compound	space group	case	functional	remark	result	observed
WMoAl2	P4mm, #99	neutral W_Mo, 32-atom cell, from the pure elements	r2SCAN+SOC	-	energy of formation 0.3 eV	-
Pd3Te2	R32, #155	neutral Pd_Te, 35-atom cell, Pd-rich	r²SCAN	-	energy of formation 1.7 eV	-
Co3Ni3Si4	Pmm2, #25	-	r2SCAN+rVV10	-	DOS within ~0.4 eV of E_F 0.543 states/eV per atom; near-E_F spin polarization -22.27 %; maximum local spin moment 1.320 Bohr magnetons	-
L12 TaRh3	-	Cu_Ta, 1 in 8	HSE06	-	DOS within ~0.4 eV of E_F 0.430 states/eV per atom	-
ZrTi4Ir (010) surface	C2/m, #12	4.5 Å film	r²SCAN	-	average distance from each atom to its closest neighbor 2.539 angstrom; slab thickness between the outermost nuclei 2.422 angstrom; closest atom–atom distance 2.405 angstrom	-
MoRuCoAl9	R3	-	PBEsol+DMFT	-	largest persistent d-electron local moment in the paramagnet 0.738 Bohr magnetons; max. instantaneous d moment 1.722 Bohr magnetons	-
WPt3Cu2	P4/mmm, #123	-	rev-vdW-DF2	-	DOS within ~0.4 eV of E_F 0.621 states/eV per atom	-
Nb3Ge	Cmcm, #63	-	HSE12s	-	calculated electronic band gap 0.0 eV	Nb3Ge (Pm-3n): band gap 0 eV (a metal, no gap)
Zn3Hg5Se4Te4	P1	-	HSE06	doubtful: it includes the strain energy of another functional's geometry	ΔH_mix relative to Hg2SeTe (I-42m) and Zn2SeTe (I-42m) 13.95 meV atom⁻¹	-
Cs2KIrH6 (110) surface	Fm-3m, #225	12.4 Å film	PBEsol	-	calculated electronic band gap 2.0 eV	-
RbFeS2	C2/c, #15	-	LDA	-	DOS within ~0.2 eV of E_F 0.862 states/eV per atom; near-E_F spin polarization -36.08 %; maximum local spin moment 0.614 Bohr magnetons	ordered moment 1.83 μB (for Fe)
SrSnS2 (001) surface	P2_1/m, #11	11.8 Å film	optB86b-vdW	-	EA 2.3 eV	-
HgZnSSe (010) surface	Pm, #6	6.0 Å film	vdW-DF2	-	calculated electronic band gap 1.3 eV	-
Au3Al2 (100) surface	Pnma, #62	11.9 Å film	HSEsol	doubtful: it includes the strain energy of another functional's geometry	surface energy σ 1.5 J/m²	-
Tl3In2I5	C2/m, #12	neutral I_i, 30-atom cell, from the pure elements	optB88-vdW	doubtful: it includes the strain energy of another functional's geometry	energy of formation 0.5 eV	-
Ca2SnTe3 (11-20) surface	P-3m1, #164	13.4 Å film	PET-OMat-S (machine-learned potential)	-	surface energy σ 0.4 J/m²	-
Ti4CoNi3	Amm2, #38	-	r2SCAN+rVV10	-	formation energy from the elements -0.4 eV atom⁻¹	-
SrPtIn (10-10) surface	P-62m, #189	13.1 Å film	HSE06	doubtful	DOS within ~0.2 eV of E_F 0.455 states/eV per atom	-
TiNi3Si4	Pmc2_1, #26	neutral V_Ni (8-fold site), 32-atom cell	r²SCAN	-	DOS within ~0.4 eV of E_F 0.409 states/eV per atom	-
CuMnO2F2	Cmmm, #65	-	rVV10	-	DOS within ~0.4 eV of E_F 0.548 states/eV per atom; near-E_F spin polarization 53.93 %; maximum local spin moment 2.526 Bohr magnetons	-
Cu2AgInTiSe4	P-42m, #111	-	r²SCAN	-	mean atomic volume 25 Å³ per atom	-
Gd3YCu2O8	Amm2, #38	-	HSE06	doubtful	maximum local spin moment 6.841 Bohr magnetons	-
YTi2S4I	P4/mmm	(101) surface, 4.1 Å film	LDA	-	work function Φ 4.8 eV	-
Ba5Sr2Au2 (11-20) surface	P-3m1, #164	6.7 Å film	PBEsol	-	work function Φ 2.5 eV	-
Zr6CuAs2 (10-10) surface	P-62m, #189	6.4 Å film	HSE06	doubtful: it includes the strain energy of another functional's geometry	surface energy σ 1.8 J/m²	-
Bi3Se3O (0001) surface	P6_3/m, #176	12.1 Å film	PBEsol	-	DOS within ~0.2 eV of E_F 0.427 states/eV per atom	-
LaVO4	I41/a	Cl substituting for O, 6.25% Cl	r²SCAN	-	calculated electronic gap between occupied and empty levels 1.021 eV	-
cuprite Cu2O	-	Cr_Cu, 1 in 16	r2SCAN+rVV10	-	total spin moment per cell 5 Bohr magnetons; maximum local spin moment 3.961 Bohr magnetons	-
Y2MnSe4	Fd-3m, #227	-	PET-OMat-S (machine-learned potential)	-	mean atomic volume 28 Å³ per atom	-
InGaAl2P4	P2221	Si substituting for P (next to 4 Al), 1 in 16	HSE06	-	calculated widest gap in the density of states around E_F 1.557 eV; calculated electronic gap between occupied and empty levels 0.000 eV; maximum local spin moment 0.230 Bohr magnetons	-
Bi2O2S (100) surface	Pnnm, #58	7.6 Å film	r2SCAN+rVV10	-	ionization potential (IP) 5.1 eV	-
SrNi2Sb2 (100) surface	P4/nmm, #129	8.9 Å film	PBEsol	-	work function Φ 3.9 eV	-